{"compound": "chalcopyrite CGSe", "method": "HSEsol", "second-order elastic constant C33 [GPa]": 102, "second-order elastic constant C44 [GPa]": 44.9, "second-order elastic constant C66 [GPa]": 44.7}
{"compound": "SnP2S6", "space_group": "#146", "measured": "a = 5.999, c = 19.424 Å (layered rhombohedral R3, hexagonal setting)", "method": "PBEsol", "lattice parameter a [Å]": 6.003, "cell parameter along the c axis [Å]": 19.851}
{"compound": "Bi2Hg3S2Cl8", "space_group": "#12", "method": "HSE06+D3", "heat of formation [eV/atom]": -0.86}
{"compound": "BaDy2CuO5", "space_group": "#62", "method": "PBE+D3", "remark": "4f moments left out", "local spin moment on Cu [Bohr magnetons]": 0.54}
{"compound": "orthorhombic germanium disulphide", "measured": "a = 11.66, b = 22.34, c = 6.86 Å (diffraction, on the paper's own axes)", "method": "r2SCAN+D3", "lattice parameter a [Å]": 11.760, "lattice parameter b [Å]": 22.523, "cell parameter along the c axis [Å]": 6.891}
{"compound": "Na2WO4", "space_group": "Fd-3m", "measured": "a = 9.13 Å (298 K, time-of-flight neutron powder diffraction)", "method": "PBE+U", "lattice parameter a [Å]": 9.251}
{"compound": "fluorite cadmium difluoride", "space_group": "#225", "measured": "longitudinal speed of sound = 4.829 km/s (fluorite, 295 K, Hill average of single-crystal constants, ultrasonic pulse), transverse speed of sound = 2.26 km/s (fluorite, 295 K, Hill average of single-crystal constants, ultrasonic pulse), Debye temperature = 328 K", "method": "r2SCAN+rVV10", "P-wave velocity [km s⁻¹]": 5.06, "transverse elastic wave velocity [km s⁻¹]": 2.35, "Debye temperature TD [K]": 332}
{"compound": "GdIn3", "space_group": "Pm-3m", "measured": "a = 4.606 Å (powder, 297 K, X-ray diffraction)", "method": "LDA", "lattice parameter a [Å]": 4.522}